formula	symmetry	system	expt.	theory	remark	result
TiTaC2	No. 123	+2% uniaxial strain along [100]	-	PBEsol	-	volume 10.6 Å³ per atom
cubic CsPbBr3	Pm-3m	-	a = 5.874 Å (perovskite, high-temperature form); CsPbBr3 (orthorhombic, Pnma): density 4.87 g/cm³ (300 K)	r2SCAN	-	lattice constant a 5.944 Å; density 4.586 g/cm³; mean distance to the nearest neighbour 3.218 Å
rock-salt YAs	Fm-3m	-	-	rSCAN	without LO-TO splitting	top optical phonon 177 cm⁻¹
CdS	P-6m2	-	CdS (F-43m): volume 24.81 Å³/atom (diffraction)	PBE+D3(BJ)	-	volume 20.4 Å³ per atom
ordered Sn0.125Si0.875C	No. 156	-1.6% biaxial strain in the (0001) plane	-	GFN1-xTB (tight binding)	-	calculated band gap 1.68 eV
L12 FePd3	Pm-3m	+0.8% biaxial strain in the (110) plane	unstrained FePd3 (Cu3Au type, Pm-3m): saturation moment per atom 1.06 μB (300 K)	PBE	-	net moment 1.07 μB per atom
GaAl	Pm-3m	-	-	LDA	doubtful: it includes the strain energy of another functional's geometry	energy of formation 0.09 eV per atom
AuGaSSe	No. 156	-	-	PBE+D3(BJ)	doubtful	mean distance to the nearest neighbour 2.389 Å; mean distance from the Ga site to its first shell of neighbours 2.291 Å
Tl4C3	No. 166	-	-	LDA	-	calculated band gap 0.00 eV
Cd3Hg2S2Te3	No. 8	-3% biaxial strain in the (001) plane	-	LDA	-	longest distance from Hg to its first shell of neighbours 2.766 Å; strain normal to the (001) plane 4.128 %
Hf2CN	No. 8	-	-	SevenNet-l3i5 (machine-learned potential)	-	energy of formation -1.46 eV per atom
CrMn4Co10Ge5	No. 166	-	-	PBE	-	net moment 1.20 μB per atom
W2Mo2S7Se	Cm	+1% uniaxial strain along [001]	-	PBE+D3(BJ)	-	volume 17.8 Å³ per atom
dhcp Pd	-	-	Pd (Fm-3m): volume 14.75 Å³/atom (diffraction)	PBEsol	-	volume 14.6 Å³ per atom
Sb6S2Se3Te4	Cm	-	-	PET-OMat-S+D3(BJ) (machine-learned potential)	-	lowest optical phonon at the zone centre (negative if imaginary) 37.37 cm⁻¹
GeSSe	-	nanosheet, +2% biaxial strain in its plane	-	PW91	without LO-TO splitting	top optical phonon 347 cm⁻¹
MgYAuCd	No. 216	-	-	LAK	-	calculated band gap 0.00 eV
CoAg	No. 194	spins ferromagnetic	-	SCAN	-	density of states within about 0.4 eV of the Fermi level 0.590 states/eV per atom; spin polarisation near the Fermi level -54.60 %; largest spin moment on one atom 2.056 μB
senarmontite (Sb2O3)	-	+1% biaxial strain in the (001) plane, other dimensions held	-	rev-vdW-DF2	-	energy relative to the unstrained cell 0.322 meV/atom; mean in-plane stress, positive in tension 0.558 GPa
K3TeF	No. 221	-2.4% biaxial strain in the (001) plane	-	PBE+D3	doubtful	volume 27.9 Å³ per atom
NbS2	-	nanosheet, +2% biaxial strain in its plane	-	PBEsol	-	lowest optical phonon at the zone centre (negative if imaginary) 206.1 cm⁻¹
body-centered tetragonal ZnO	-	-	ZnO (wurtzite, P63mc): formation enthalpy -83.17 kcal/mol, or -1.803 eV/atom	SevenNet-0+D3(BJ) (machine-learned potential)	-	energy of formation -1.44 eV per atom
NaSbTe2	No. 166	+1.2% uniaxial strain along [0001]	unstrained NaSbTe2 (alloy, Fm-3m): band gap 0.47 eV	PBEsol	-	calculated band gap 0.68 eV
MoFeNi2P2	No. 38	+2% biaxial strain in the (001) plane	-	PBE	-	net moment 0.34 μB per atom